Calculated properties

With r2SCANh, we obtain for rock-salt SrO an ε(0) of 16. Measurements on it find a static permittivity of 13.3 (cubic).

With r2SCANh, we obtain for rhombohedral KIO3 (R3m) an ε(0) of 9. When KIO3 (P1) is measured, the static permittivity is 16.85 (298 K, at 2 MHz).

Calculations on CaCuP<sub>2</sub>O<sub>7</sub> (No. 14) with revPBE yield an ε(0) of 10. When CaCuP2O7 (P21/c) is measured, the static permittivity is 9.8 (monoclinic, ceramic, LCR meter).

Calculations on BaEr2CuO5 (Pnma) with DFT-LDA yield an ε(0) of 21. In experiments on it, the static permittivity is 13.5 (ceramic, microwave frequency).